* Al1 Ga3 P4 (#215): PET-MAD-S 1.6 (machine-learned potential) average volume per atom 20.3 Å³/atom
* half-Heusler HfPdSn: hybrid DFT (HSE06) calculated direct band gap 1.782 eV
* O3-NaScO2: HSEsol calculated band-gap energy 5.80 eV
* Si2 Ta1 Ti1 (#123): MACE-MPA-0 (machine-learned potential) lowest Γ-point phonon frequency excluding acoustic modes (imaginary reported as negative) 69.19 cm-1
* Mo1 Si1 W1 (#216), on the lattice of WRuSi: DFT (r2SCAN) lowest Γ-point phonon frequency excluding acoustic modes (imaginary reported as negative) 220.2 cm-1
* NbMoCN (P3m1): DFT (r2SCAN) bulk modulus B 329 GPa
* Ga (#64): revPBE mean density of states in a window of roughly ±0.2 eV centred on E_F 0.204 states/eV per atom
* zinc blende BeS (#216), at 3 GPa: PET-OMAD-S (machine-learned potential) isotropic average of the lattice thermal conductivity tensor at 300 K 243.4 W/(m K), direction-averaged lattice contribution to the thermal conductivity at 300 K with every element isotopically pure 277.8 W/(m K)
* Cd1 Cl2 (#166): PBE+D3(BJ) (remark: doubtful) lattice thermal conductivity in the c direction at 300 K 0.766 W/(m K)
* rock salt TiC: SCAN mean density of states in a window of roughly ±0.4 eV centred on E_F 0.139 states/eV per atom
* Al2 B1 N3 (#164): DFT (PBEsol) volumetric mass density 4.057 g cm⁻³, nearest-neighbor distance averaged over all atoms 1.917 Å, lattice constant a 2.742 Å, length of lattice vector c 6.711 Å, mean distance d_avg of the 6 nearest atoms from the B site 1.861 Å
* stishovite (SiO2): PET-OMat-S (machine-learned potential) isotropic average of the lattice thermal conductivity tensor at 300 K 65.06 W/(m K), κ_L perpendicular to c at 300 K 51.10 W/(m K), lattice thermal conductivity in the c direction at 300 K 92.97 W/(m K), direction-averaged lattice contribution to the thermal conductivity at 300 K with every element isotopically pure 66.24 W/(m K) [experiment: thermal conductivity = 80 W/(m K) (single crystal, 295 K, time-domain thermoreflectance)]
* B2 CoAl (#221), +0.8% biaxial strain in the (001) plane: DFT (PBE) in-plane ρλ product 16.73 10⁻¹⁶ Ω m², out-of-plane (c-axis) ρλ product 18.75 10⁻¹⁶ Ω m², strain energy per atom 1.401 meV/atom, ⟨σ_∥⟩ (tension positive) 2.408 GPa
* Ge1 Si1 (#51): DFT (PBEsol) average volume per atom 21.3 Å³/atom
* rhombohedral LaGaO3 (#167): mBJ (remark: doubtful) directional harmonic mean hole mass ⟨1/m_h*⟩⁻¹ 1.404 m0
* Al1 B1 P1 Sb1 (#156), at 9 GPa: DFT (r2SCAN) calculated band-gap energy 0.79 eV
* fluorite-type PtIn2: WC E_f -0.47 eV atom⁻¹
* Cd1 O1 (#225): DFT (PBE) polycrystalline longitudinal sound velocity 4.944 km s⁻¹, aggregate shear-wave velocity V_S 2.409 km s⁻¹, Debye temperature derived from elastic moduli 338.4 K [experiment: Debye temperature = 255 K (NaCl structure, diffraction, divalent-ion scattering factors, X-ray Debye-Waller factors)]
* As1 B2 N1 (#115): hybrid DFT (HSE06) calculated direct band gap 0.626 eV
* Ga3 Li1 (#221), on the lattice of ScGa3: DFT-LDA mean density of states in a window of roughly ±0.2 eV centred on E_F 0.359 states/eV per atom, average v_F 12.07 10⁵ m/s
* Al2BAs3 (P3m1): GW (G0W0@PBE) calculated band-gap energy 1.05 eV
* fcc Pd: GFN1-xTB (tight binding) average volume per atom 15.8 Å³/atom [experiment: volume = 14.71 Å³/atom (diffraction)]
* rock-salt YAs (Fm-3m): DFT (PBEsol) volumetric mass density 5.728 g cm⁻³, nearest-neighbor distance averaged over all atoms 2.874 Å, lattice constant a 5.749 Å, mean distance d_avg of the 6 nearest atoms from the As site 2.874 Å [experiment: density = 5.59 g/cm³ (298 K), a = 5.796 Å (NaCl structure)]
* B1 ScS, +3% biaxial strain in the (111) plane: DFT (PBEsol) (remark: without LO-TO splitting) maximum zone-center phonon frequency (no LO-TO splitting) 308 cm-1